InGaN2 (Pmc21), -0.75% uniaxial strain along [010] by HSE06@PBE -> theoretical energy band gap 1.6 eV; vs experimental value: In0.5Ga0.5N (alloy, wurtzite, P63mc): band gap 1.75 eV (film, 295 K, optical absorption)